DFT results

1. Cd2Zn3Se4Te (space group R3m): SevenNet-0 (machine-learned potential) mean atomic volume 27.1 A^3/atom
2. HfTi3Si2C6 (space group P3m1): HSE06 electron effective mass m* 0.78 m_0
3. wurtzite CdSe (space group P63mc), -1.5% uniaxial strain along [11-20]: PBEsol mean atomic volume 28.0 A^3/atom; vs observed: unstrained CdSe (P63mc): volume 28.05 Å³/atom (diffraction)
4. YTi2N3 (space group P-3m1), on the lattice of YZr2N3: rev-vdW-DF2 calculated electronic band gap 0.00 eV
5. Sn4GeTe5 (space group I4): r2SCAN lowest q = 0 optical phonon frequency ν_opt (minus sign if imaginary) -32.91 cm⁻¹
6. rhombohedral Bi, uniaxial ε_[1-100] = +3%, ε⊥ = 0: PBEsol lowest q = 0 optical phonon frequency ν_opt (minus sign if imaginary) 58.00 cm⁻¹
7. Zn2SnGeN4 (space group I-4), uniaxial ε_[001] = +1%, ε⊥ = 0: mBJ calculated minimum direct band gap 1.876 eV
8. Li4Ba2Ca2SbAs3 (space group Cm): HSE06 mean atomic volume 24.7 A^3/atom
9. hexagonal ZrP (space group P63/mmc): r2SCAN intrinsic resistivity at 300 K 29.2 uOhm cm
10. Ti3ZnC (space group P63/mmc): HSE06 mean atomic volume 13.9 A^3/atom
11. Cd2Pb2SeTe3 (space group R3m): GW (G₀W₀@r²SCAN) calculated electronic band gap 1.29 eV
12. CsTlIn2Cl4 (space group P2/m): PET-OMat-S (machine-learned potential) bulk modulus B 17 GPa
13. Ti2NbSi2 (space group P4/mbm): PET-OMat-S (machine-learned potential) lowest q = 0 optical phonon frequency ν_opt (minus sign if imaginary) 130.1 cm⁻¹
14. NiCuIn4 (space group P4/mmm): TM mean density of states in a window of roughly ±0.2 eV centred on EF 0.345 states/eV per atom
15. TaCoNi2 (space group Fmmm): HSE12s mean atomic volume 11.8 A^3/atom
16. Hf3SSe4Te (space group P3m1), +1% strain applied along the [11-20] axis: vdW-DF2 mean density of states in a window of roughly ±0.2 eV centred on EF 0.179 states/eV per atom
17. RbSeO4 (space group P-1), at the lattice parameters of KSeO4: r2SCAN (remark: without LO-TO splitting) top zone-centre optical mode 980 cm⁻¹
18. Cu3PS4 (space group Pmn21), (001)-plane biaxial strain: -1.6%: r2SCAN strain energy 4.828 meV atom⁻¹, average in-plane stress (σxx + σyy)/2 (tensile > 0) -2.866 GPa
19. γ′-Ni3Al (space group Pm-3m), -0.8% biaxial strain in the (001) plane: HSE06 mean density of states in a window of roughly ±0.2 eV centred on EF 0.216 states/eV per atom, spin polarisation in the vicinity of the Fermi level 18.04 %, largest single-site spin moment (m_max) 0.525 μ_B, strain energy 0.905 meV atom⁻¹, average in-plane stress (σxx + σyy)/2 (tensile > 0) -1.729 GPa; vs observed: unstrained Ni3Al (cubic Cu3Au type (L1_2), Pm-3m): ordered moment 0.075 μB (for Ni, magnetisation)
20. ZrPtPdIn (space group F-43m): SevenNet-0 (machine-learned potential) (remark: without LO-TO splitting) top zone-centre optical mode 134 cm⁻¹
21. Sc2S2Se (space group Immm), +2% uniaxial strain along [001], other dimensions held: r2SCAN calculated electronic band gap 1.61 eV
22. Ag3In2GaTe6 (space group C2): SevenNet-0 (machine-learned potential) G_VRH 9.98 GPa, E_Hill 27.35 GPa, maximum phonon frequency at Γ (simulation cell) 174.9 cm⁻¹, enthalpy of mixing ΔH_mix from the P-4m2 end members AgGaTe2 and AgInTe2 0.252 meV atom⁻¹, ν (Hill average) 0.371, polycrystalline longitudinal sound velocity 2.933 km s⁻¹
23. CsGaAsH (space group P3m1): RPA@r²SCAN ΔHf -0.46 eV per atom
24. LiH (space group R3m), (0001)-plane biaxial strain: -1.5%: r2SCAN strain energy 1.311 meV atom⁻¹, average in-plane stress (σxx + σyy)/2 (tensile > 0) -1.765 GPa
25. WCo5 (space group P-62m), on the lattice of CuCo5: HSE06 magnetic moment 1.45 μB per atom
26. RbK3Na2As2 (space group P3m1): HSE06 unit-cell edge length a 5.362 Å, unit-cell edge length c 10.80 Å, density 2.460 g/cm^3, average nearest-neighbor distance 3.304 Å
27. Ag2GeS3 (space group Cc), +0.5% biaxial strain in the (010) plane: HSE06 calculated electronic band gap 1.55 eV; vs observed: unstrained Ag2GeS3 (Cmc21): band gap 1.98 eV (optical absorption edge)
28. Sc3Ir2Cu (space group P4/mmm): HSE06 ΔHf -0.94 eV per atom
29. AuAg2 (space group C2/m), -2.25% biaxial (001) strain at constant perpendicular cell length: PBEsol mean density of states in a window of roughly ±0.2 eV centred on EF 0.258 states/eV per atom, strain energy 17.03 meV atom⁻¹, average in-plane stress (σxx + σyy)/2 (tensile > 0) -7.796 GPa
30. MoSeTe (space group R3m), (0001)-plane biaxial strain: -3%: rev-vdW-DF2 calculated electronic band gap 0.83 eV
31. half-Heusler TaRhSn: r2SCAN bulk modulus B 181 GPa
32. Zr3ZnN (space group Pm-3m): PBEsol mean density of states in a window of roughly ±0.2 eV centred on EF 0.522 states/eV per atom, intraband plasma frequency ωp (isotropic average) 3.531 eV, direction-averaged ρλ 16.68 10⁻¹⁶ Ω m²